Calculated properties

PBE+D3(BJ) gives W$_3$ZrSe$_8$ in Pmm2 (uniaxially strained by -0.5% along [001]) a N(E) within ~0.4 eV of E$_F$ of 0.320 states/eV per atom, an energy relative to the unstrained structure of 0.309 meV atom⁻¹ and a uniaxial stress (+ tensile, − compressive) of -0.822 GPa. DFT-PBEsol gives titanium dioxide(B) (uniaxially strained by -2% along [010]) an energy relative to the unstrained structure of 3.821 meV atom⁻¹ and a uniaxial stress (+ tensile, − compressive) of -4.879 GPa. DFT-PBEsol predicts that Ga$_3$AlN$_4$ in Pm (biaxially strained by -1% in the (001) plane) has an energy relative to the unstrained structure of 2.806 meV atom⁻¹ and an avg. in-plane stress (+ = tension) of -4.023 GPa. hybrid DFT (HSE06) predicts that Pb2FeTaO6 in Fm-3m (spins ferromagnetic) has a magnetic moment of 0.50 μ_B/atom. DFT-PBE gives YCd$_4$SbO$_4$ in P4/mmm an enthalpy of formation of -1.20 eV atom⁻¹. DFT (r2SCAN) gives Zn$_3$SeTe$_2$ in P3m1 (biaxially strained by -2% in the (0001) plane) a m$_h$* (harmonic average over directions) of 0.301 mₑ, an energy relative to the unstrained structure of 8.053 meV atom⁻¹ and an avg. in-plane stress (+ = tension) of -2.458 GPa. DFT (LDA) gives PbSiP$_2$ in P3m1 (at 2 gigapascals) a volume of 23.8 Å³/atom. DFT-PBEsol predicts that Sr$_2$HfZrO$_6$ in I4/m has an enthalpy of formation of -3.46 eV atom⁻¹. DFT (LDA) gives NaYAsBr in R3m (+2% biaxial strain in the (0001) plane, other dimensions held) a static dielectric constant κ of 15.4. MACE-MPA-0 (machine-learned potential) predicts that Nb$_2$PtNiSi$_2$ in P2$_1$/m has a lowest optical phonon frequency at Γ (imaginary shown as negative) of 95.39 cm-1. PET-MAD-S 1.6+D3(BJ) (machine-learned potential) predicts that wurtzite gallium nitride in P6$_3$mc has a modulus of rigidity (Hill average) of 110.0 GPa, a Hill-averaged Young's modulus of 277.1 GPa, a C11 of 353.0 GPa, a C12 of 130.3 GPa, a C13 of 95.07 GPa and a C33 of 387.2 GPa. In the lab, GaN (P63mc) shows a shear modulus of 123 GPa (isotropic average of measured elastic constants), a Young's modulus of 295 GPa (nanoindentation), a C11 of 374 GPa (wurtzite), a C12 of 145 GPa (wurtzite), a C13 of 106 GPa (wurtzite) and a C33 of 389.9 GPa (wurtzite, single crystal, 303 K, resonant ultrasound spectroscopy with laser-Doppler interferometry). DFT-PBE predicts that TaNbC$_2$ in P$\bar{6}$m2 (+1.6% biaxial strain parallel to (0001), zero out-of-plane strain) (remark: without LO-TO splitting) has a maximum zone-center phonon frequency (no LO-TO splitting) of 665 cm-1. MACE-MPA-0 (machine-learned potential) predicts that Cs2SnGeCl6 in P4/mmm has a volume of 33.2 Å³/atom. DFT (r2SCAN) predicts that 2H-silicon carbide (-1.5% strain along [0001], no Poisson relaxation) has a lowest optical phonon frequency at Γ (imaginary shown as negative) of 271.0 cm-1. DFT (LDA) predicts that SrPb3 in Pm-3m (remark: doubtful) has a N(E) within ~0.2 eV of E$_F$ of 0.490 states/eV per atom and a mean carrier speed at the Fermi energy of 4.705 10⁵ m/s. PET-OMat-S (machine-learned potential) gives TaNbMoSi6 (tantalum niobium molybdenum silicide) in P2 an enthalpy of formation of -0.48 eV atom⁻¹. DFT (LDA) predicts that InGa$_3$SeS$_3$ in P3m1 (biaxially strained by +0.8% in the (0001) plane) has a volume of 22.8 Å³/atom. PBE+D3(BJ) gives AsVSe$_4$ in P$\bar{6}$m2 a volume of 20.9 Å³/atom. DFT-PBE gives Pd$_2$AgBi in Fm$\bar{3}$m a C44 of 44.53 GPa and a Poisson's ratio (Voigt–Reuss–Hill average) of 0.392. DFT (LDA) predicts that PbSnSeTe in R3m (biaxially strained by -3.6% in the (0001) plane) has a volume of 27.9 Å³/atom. DFT (r2SCAN) gives MoGe2 in Pnma (+2% uniaxial strain along [001]) a longest Ge bond length in the first coordination shell of 3.101 Å and a mean transverse strain ε$_{trans}$ of -0.445 %. PET-MAD-S 1.6 (machine-learned potential) predicts that Na$_2$HCl in R$\bar{3}$m (+3% biaxial strain parallel to (0001), zero out-of-plane strain) has an energy relative to the unstrained structure of 5.681 meV atom⁻¹ and an avg. in-plane stress (+ = tension) of 1.534 GPa. DFT-PBE predicts that CSi$_3$ in P3m1 (remark: without LO-TO splitting) has a maximum zone-center phonon frequency (no LO-TO splitting) of 697 cm-1. PBE+D3(BJ) predicts that ZrReS$_3$Te in P3m1 (biaxially strained by -1.2% in the (0001) plane) has a volume of 20.3 Å³/atom. DFT-PBE gives Nb4AlN5 in C2/m (-1% biaxial strain in the (100) plane) (remark: doubtful) an energy relative to the unstrained structure of 2.211 meV atom⁻¹. DFT-PBE gives ZrTi3O8 in P2 (remark: doubtful) an enthalpy of formation of -3.10 eV atom⁻¹. PET-OMat-S (machine-learned potential) gives Pb$_3$GeSn$_2$ in P3m1 a bulk elastic modulus of 30 GPa. PBE+SOC predicts that a sheet of MoReS2Se2 (+1.5% biaxial strain in its plane) has a N(E) within ~0.2 eV of E$_F$ of 0.524 states/eV per atom. DFT-PBEsol predicts that Ti$_5$Nb$_2$NiSi$_8$ in Pm has a shortest Nb–neighbor distance in the first coordination shell of 2.508 Å and a longest Nb bond length in the first coordination shell of 2.749 Å. DFT-PBE predicts that Ca2ZrTiO4S2 in I4mm (on the lattice of Pb2ZrTiO4S2) has a calculated lowest direct band-gap energy E$_{dir}$ of 2.182 eV. DFT-PBE predicts that MnFeAlSb in P2$_1$ (uniaxially strained by +3% along [001]) has a longest Al bond length in the first coordination shell of 3.148 Å and a mean transverse strain ε$_{trans}$ of -0.635 %. DFT (r2SCAN) gives CsRb$_3$Au$_4$ in P4/mmm (P4/mmm configuration, 50% heteroatomic pairs) an energy relative to the Im$\bar{3}$m ordering of -1.884 meV atom⁻¹.